Computed values

When a slab cut parallel to the (100) plane of WTa (about 11 Å thick, with Nb for the outermost Ta) is calculated with GGA-PBE, the density of states within about 0.2 eV of the Fermi level is 1.109 states/eV per atom.

When GeSiO4 (Cmmm, orthorhombic) is calculated with MACE-MPA-0 (machine-learned potential), the energy of formation is -2.27 eV/atom.

When the rock salt RbCl (001) surface (13.1 Å film) is calculated with PBE0@PBE, the electron affinity is 0.65 eV. Measurements on RbCl (Fm-3m) find an electron affinity of 0.5 eV (film, photoelectric yield with synchrotron radiation).

When a neutral Al vacancy (site 4 of 4) in TiTaAl4 (Amm2) (36-atom cell, from the pure elements) is calculated with SevenNet-l3i5 (machine-learned potential), the defect formation energy is 2.09 eV.

When the cristobalite SiO2 (100) surface (P41212, tetragonal) (5.0 Å film) is calculated with GGA-PBE, the surface energy is 0.81 J/m2. In the lab, SiO2 (phase not stated) shows a mean surface energy of 0.287 J/m².

When Mg2CdZnO4 (Pmm2) is calculated with PBEsol+D3(BJ) (remark: doubtful: it includes the strain energy of another functional's geometry), the energy of formation is -2.00 eV/atom.

When CrMoCN (P-6m2) is calculated with GGA-PBE, the calculated band gap is 0.00 eV.

When Zn-site Al (site 4 of 4) in Zn4CuMgO6 (P3m1, trigonal) (8.33% Al) is calculated with GGA-PBE, the net spin moment of the cell is 1.948 μB and the largest spin moment on one atom is 0.449 μB.